Computed values

With DFT (PBEsol), we obtain for ZrTa3Zn2 (space group Fmm2) a longitudinal speed of sound in a polycrystal of 4.616 km/s, a transverse speed of sound in a polycrystal of 2.394 km/s and an elastic Debye temperature of 311.0 K.

Calculations on ScAlO3 (space group R3c) with DFT-LDA yield a volume of 9.4 Å³/atom. Experimentally, ScAlO3 (Pnma) has a volume of 9.30 Å³/atom (293 K, diffraction).

Calculations on tetragonal sodium hydrogen selenate (NaHSeO4) (space group I-4, no. 82) with SevenNet-l3i5 (machine-learned potential) (remark: without LO-TO splitting) yield a highest zone-center phonon frequency of 801 cm-1.

With PBEsol0, we obtain for tetragonal MgZn3Se4 (space group P-4m2, no. 115) (lattice parameters set to MgZn3S4 values) a theoretical smallest direct gap of 3.834 eV.

Calculations on monoclinic K4HClBr2 (space group P2/m, no. 10) with DFT-LDA yield a theoretical smallest direct gap of 3.652 eV.

With MACE-MPA-0+D3(BJ) (machine-learned potential), we obtain for monoclinic CaPbCdO2ICl (space group Cm, no. 8) a shear modulus (Hill average) of 17.93 GPa, a Young's modulus (Hill average) of 47.13 GPa, a highest zone-centre vibration of the computed cell of 488.9 cm⁻¹, an energy of mixing from CaPbCdO2Cl2 and CaPbCdO2I2 in the Cm structure of 4.684 meV/atom, a Poisson's ratio (Hill average) of 0.314 and a longitudinal speed of sound in a polycrystal of 3.406 km/s.

With DFT (PBEsol), we obtain for Sc2Se3 (space group Immm) (+1% uniaxial strain along [010]) an energy relative to the unstrained cell of 0.994 meV/atom and a uniaxial stress, positive in tension of 1.447 GPa.

Calculations on orthorhombic LuAl2N3 (space group Imm2, no. 44) with PET-OMat-S+D3(BJ) (machine-learned potential) yield a volume of 12.2 Å³/atom.

Calculations on CdGa4P4Te (space group R3m) with r2SCAN+D3(BJ)-ATM yield a mean electron effective mass of 0.15 m_e.

Calculations on Ti3RhAl3Sn2 (space group P-62m) with DFT (PBEsol) yield a density of states within about 0.2 eV of the Fermi level of 1.092 states/eV per atom, a shear modulus (Hill average) of 38.85 GPa, a Young's modulus (Hill average) of 104.5 GPa, an elastic constant C11 of 150.3 GPa, an elastic constant C12 of 102.0 GPa and an elastic constant C13 of 87.14 GPa.

With MACE-MPA-0 (machine-learned potential), we obtain for tetragonal K4GaI5 (space group I4, no. 79) (remark: without LO-TO splitting) a highest zone-center phonon frequency of 106 cm-1.

Calculations on tetragonal Nb2Zn (space group P4/nmm, no. 129) with MACE-MPA-0 (machine-learned potential) yield a bulk modulus of 137 GPa.

Calculations on cooperite (platinum(II) sulfide) with PBE0 yield a theoretical band gap of 2.29 eV. Experiment gives it a band gap of 0.64 eV (thermal gap).

Calculations on cubic MnNi7 (space group Fm-3m, no. 225) with r2SCAN meta-GGA yield a formation energy of -0.09 eV/atom.

Calculations on tetragonal CaLa2Ga3 (space group P4/mmm, no. 123) ([001] axis strained uniaxially by +1.2%) with r2SCAN meta-GGA yield a mean transverse strain of -0.481 %.

With DFT (PBEsol), we obtain for tetragonal Ta2Si3C4Ge (space group I-4m2, no. 119) (biaxial ε∥ = -3%, (110) plane) a volume of 13.2 Å³/atom.